Task: estimate the LDA result for BaFe2S4 (space group I4/m) (-0.5% [001] uniaxial strain).
Answer: strain energy per atom 0.338 meV/atom and tension-positive uniaxial stress -1.006 GPa

Q: What does GGA-PBEsol give for Ag3AsO3 (space group R3c) (under biaxial strain of +2% in the (0001) plane)?
A: The direction-averaged hole mass m_h (harmonic mean) is 1.168 m₀, the strain energy per atom is 2.934 meV/atom and the direction-averaged in-plane stress σ_ip (positive for tension) is 1.782 GPa.

Q: What does GGA-PBEsol give for barium ferroniobate (space group P4/mmm) (under biaxial strain of +2% in the (001) plane)?
A: The lattice strain Δd/d_0 of the (001) planes is -2.122 %.

Q: What does HSE06 give for InGaAlP3 (space group P3m1) (at the lattice parameters of InGaAlAs3)?
A: The calculated VBM–CBM gap is 1.4 eV.

Q: What does GGA-PBE give for Ba2ZrTiO6 (space group Pmm2) (under biaxial strain of -2.25% in the (001) plane) (remark: doubtful)?
A: The direction-averaged hole mass m_h (harmonic mean) is 1.380 m₀.

Task: estimate the PET-OMat-S (machine-learned potential) result for vanadium(IV) oxide (space group Pmc21) (+4.5% (001) biaxial strain, out-of-plane dimension fixed) (remark: not the ground state).
Answer: strain energy per atom 51.03 meV/atom and direction-averaged in-plane stress σ_ip (positive for tension) 14.68 GPa

Task: estimate the HSE06 result for PbSrTiZrO6 (space group F-43m).
Answer: calculated lowest direct bandgap 4.019 eV

Q: What does GGA-PBE give for ordered Hg0.5Zn0.5Se (space group P3m1)?
A: The volume is 27 A^3/atom.

Task: estimate the PBE+U result for Ba4FeVO8 (space group Cmmm).
Answer: enthalpy of formation -2.8 eV per atom

Task: estimate the GGA-PBE result for orthorhombic zinc germanium dinitride (space group Pna21) (under biaxial strain of -0.5% in the (100) plane).
Answer: strain energy per atom 0.772 meV/atom and direction-averaged in-plane stress σ_ip (positive for tension) -1.728 GPa

Measurements on LiBr (rock salt, Fm-3m) at ambient pressure find a band gap of 7.6 eV (mostly low-temperature values).
Task: estimate the GW (G₀W₀@PBE) result for rock-salt lithium bromide (space group Fm-3m) (at a pressure of 20 GPa).
Answer: calculated VBM–CBM gap 7.7 eV

Task: estimate the r²SCAN result for BaScBO3F2 (space group P-62c).
Answer: electron effective mass m* 2.04 m₀

Measurements on unstrained PtSi (Pnma) find a volume of 14.79 Å³/atom (diffraction).
Q: What does GGA-PBEsol give for MnP-type platinum monosilicide (under biaxial strain of +2% in the (100) plane)?
A: The volume is 15 A^3/atom.

Task: estimate the GGA-PBE result for TlSnF3 (space group Pm-3m).
Answer: volume 21 A^3/atom

Q: What does LAK give for LuCd3 (space group Fm-3m) (at a pressure of 3 GPa)?
A: The calculated VBM–CBM gap is 0.0 eV.

Task: estimate the PBE+D3(BJ) result for SbAsF6 (space group Pm) (+5.4% shear strain between [100] and [010]) (remark: doubtful).
Answer: first-shell F bond distance (max.) 2.007 angstrom

Q: What does GGA-PBEsol give for ordered NiAs0.5Sb0.5 (space group P-6m2) (at a pressure of 8 GPa)?
A: The a-axis length is 3.699 angstrom, the cell parameter along the c axis is 4.942 angstrom, the volumetric mass density is 8.905 g/cm^3, the average nearest-neighbor distance is 2.415 angstrom, the shortest Ni–X distance (X in the first shell) is 2.363 angstrom and the first-shell Ni bond distance (max.) is 2.579 angstrom.

Task: estimate the optB88-vdW result for TaW3S8 (space group P-6m2).
Answer: volume 19 A^3/atom

Q: What does r²SCAN give for bismuth iron oxide (space group R3m) (at a pressure of 4 GPa)?
A: The calculated VBM–CBM gap is 0.0 eV.

Q: What does SevenNet-l3i5+D3(BJ) (machine-learned potential) give for Ga2AlAs3 (space group I-4m2) (+1% [110] uniaxial strain)?
A: The strain energy per atom is 0.361 meV/atom and the tension-positive uniaxial stress is 0.512 GPa.

Task: estimate the rev-vdW-DF2 result for ScBN2 (space group R32) (at a pressure of 12 GPa).
Answer: a-axis length 4.927 angstrom, cell parameter along the c axis 17.38 angstrom, volumetric mass density 3.426 g/cm^3, average nearest-neighbor distance 1.594 angstrom and mean distance d_avg of the 3 nearest atoms from the Sc site 2.003 angstrom

Experimentally, Cs2PtC2 (P-3m1) has a volume of 28.71 Å³/atom (diffraction).
Q: What does GGA-PBEsol give for Cs2PtC2 (space group P-3m1)?
A: The volume is 28 A^3/atom.

Q: What does r²SCAN give for CrMoN2 (space group Pmma) (remark: doubtful: the cells may differ in a second way, such as a distortion that only some of them made, so their differences needn't come from the stated change)?
A: The mean density of states in a window of roughly ±0.4 eV centred on E_F is 0.564 states/eV per atom.

Task: estimate the GGA-PBEsol result for Li4AlTaO6 (space group Amm2) (under biaxial strain of -1.5% in the (100) plane).
Answer: direction-averaged hole mass m_h (harmonic mean) 1.892 m₀, strain energy per atom 2.399 meV/atom and direction-averaged in-plane stress σ_ip (positive for tension) -2.103 GPa

Q: What does PET-MAD-S 1.6 (machine-learned potential) give for ZrSi2O6 (space group C2)?
A: The volume is 16 A^3/atom.

Q: What does MACE-MPA-0 (machine-learned potential) give for InGa3Al2N6 (space group P-4m2) (under biaxial strain of +1.5% in the (001) plane)?
A: The volume is 12 A^3/atom.

Q: What does GGA-PBEsol give for InB4As5 (space group R3m)?
A: The calculated VBM–CBM gap is 0.0 eV.

Q: What does GGA-PBEsol give for MgPbN2 (space group R-3m)?
A: The calculated lowest direct bandgap is 0.518 eV.

Q: What does PET-OMAD-S (machine-learned potential) give for PtZnAl4 (space group I422)?
A: The modulus of rigidity (Hill average) is 31.93 GPa, the Hill-averaged Young's modulus is 87.35 GPa, the elastic tensor component C11 is 156.9 GPa, the elastic tensor component C12 is 82.96 GPa, the elastic tensor component C13 is 81.94 GPa and the elastic tensor component C33 is 185.4 GPa.

Q: What does rSCAN give for Zr3Ta5C8 (space group R-3m) (+1.6% [0001] uniaxial strain)?
A: The mean density of states in a window of roughly ±0.4 eV centred on E_F is 0.267 states/eV per atom.

Q: What does SevenNet-l3i5 (machine-learned potential) give for BaYO3 (space group Imma)?
A: The lowest optical-branch frequency at the BZ center (negative for an imaginary mode) is 51.78 cm-1.

Task: estimate the GGA-PBEsol result for RbK5Cl6 (space group C2/m).
Answer: a-axis length 7.684 angstrom, unit-cell edge length b 13.31 angstrom, cell parameter along the c axis 7.682 angstrom, volumetric mass density 2.214 g/cm^3, average nearest-neighbor distance 3.096 angstrom and cell angle beta (conventional cell) 109.5 °